DFT results

(110)-oriented ordered InP<sub>0.5</sub>Sb<sub>0.5</sub> surface (I-42d), 6.6 Å thick film | r2SCAN+D3(BJ) | E<sub>vac</sub> − E<sub>CBM</sub> 4.45 eV
(001)-oriented Cu<sub>3</sub>Nb<sub>2</sub>O<sub>8</sub> surface (P-1), 11.5 Å thick film | r2SCAN (remark: not the ground state) | E<sub>vac</sub> − E<sub>CBM</sub> 6.72 eV
(11-20)-oriented Na<sub>4</sub>BaAs<sub>2</sub> surface (R-3m), 12.5 Å thick film | HSEsol | E<sub>vac</sub> − E<sub>CBM</sub> 2.69 eV
HgSnS (P21/m), (010) surface, 11.9 Å film | HSE06 | E<sub>vac</sub> − E<sub>CBM</sub> 3.99 eV
(11-20)-oriented Rb<sub>2</sub>KAt<sub>3</sub> surface (P-3m1), 10.4 Å thick film | HSE06 | E<sub>vac</sub> − E<sub>CBM</sub> 2.05 eV
(10-11)-oriented CaBe<sub>2</sub>P<sub>2</sub> surface (P-3m1), 8.7 Å thick film | mTASK | E<sub>vac</sub> − E<sub>CBM</sub> 1.62 eV
(001)-oriented BaTiS<sub>4</sub> surface (C2/c), 8.3 Å thick film | HISS | E<sub>vac</sub> − E<sub>CBM</sub> 3.33 eV
rutile HfO2 (P42/mnm), (001) surface, 8.0 Å film | r2SCAN | E<sub>vac</sub> − E<sub>CBM</sub> 1.66 eV [experiment: HfO2 (phase not stated): electron affinity = 2.5 eV]
Zr2Ni2GaSb (I-42d), (110) surface, 4.2 Å film | HSE06 | E<sub>vac</sub> − E<sub>CBM</sub> 3.59 eV
Hf<sub>3</sub>SnS<sub>8</sub> (P2/m), 2D sheet, layer count 2 | HSE06+D3(BJ) | E<sub>vac</sub> − E<sub>CBM</sub> 5.49 eV
(010)-oriented MgLa<sub>2</sub>PtO<sub>6</sub> surface (P2<sub>1</sub>/c), 11.3 Å thick film | PBEsol | E<sub>vac</sub> − E<sub>CBM</sub> 4.66 eV
BaCuBSe3 (C2/m), (001) surface, 14.1 Å film | PBEsol | E<sub>vac</sub> − E<sub>CBM</sub> 3.72 eV
KAuCl₂ (C2/m), (100) face, 4.1 Å slab | PBEsol | E<sub>vac</sub> − E<sub>CBM</sub> 2.24 eV
H<sub>3</sub>OBr, neutral O vacancy in a sheet, supercell of 35 atoms | PBEsol (remark: doubtful) | E<sub>vac</sub> − E<sub>CBM</sub> 2.15 eV
(010)-oriented Sr<sub>2</sub>ZrSnO<sub>6</sub> surface (P2<sub>1</sub>/c), 11.5 Å thick film | r2SCAN | E<sub>vac</sub> − E<sub>CBM</sub> 2.94 eV
(100)-oriented Cs<sub>2</sub>SnBr<sub>4</sub>I<sub>2</sub> surface (I4/mmm), 11.9 Å thick film | GAM | E<sub>vac</sub> − E<sub>CBM</sub> 4.88 eV
LaCoO3 (Pnma), (100) surface, 10.6 Å film | HSE06 (remark: doubtful) | E<sub>vac</sub> − E<sub>CBM</sub> 5.46 eV
ordered SnS<sub>1.5</sub>Te<sub>0.5</sub> (Pmc2<sub>1</sub>), 2D sheet, 1 monolayer | r2SCAN+D3(BJ) (remark: doubtful) | E<sub>vac</sub> − E<sub>CBM</sub> 5.64 eV
CsRbPb2Bi2 (Imm2), (010) surface, 7.0 Å film | PBEsol | E<sub>vac</sub> − E<sub>CBM</sub> 3.05 eV
(11-20)-oriented YScCTe surface (P6<sub>3</sub>mc), 7.3 Å thick film | GAM | E<sub>vac</sub> − E<sub>CBM</sub> 3.28 eV
(110)-oriented PbSn<sub>2</sub>S<sub>2</sub>Se surface (Cmc2<sub>1</sub>), 5.7 Å thick film | LDA | E<sub>vac</sub> − E<sub>CBM</sub> 3.53 eV
ZrSe<sub>2</sub> (P6<sub>3</sub>mc), 2D sheet, layer count 3 | HSE06+D3 (remark: doubtful) | E<sub>vac</sub> − E<sub>CBM</sub> 5.08 eV [experiment: ZrSe2 (P-3m1): electron affinity = 5.02 eV ((001) face, photoemission threshold minus known band gap)]
LaAgO (P4/nmm), (100) surface, 8.0 Å film | LDA | E<sub>vac</sub> − E<sub>CBM</sub> 2.73 eV
(100)-oriented ordered Mg<sub>0.4</sub>Cd<sub>0.6</sub>Te surface (I-4m2), 9.2 Å thick film | HLE17 | E<sub>vac</sub> − E<sub>CBM</sub> 4.42 eV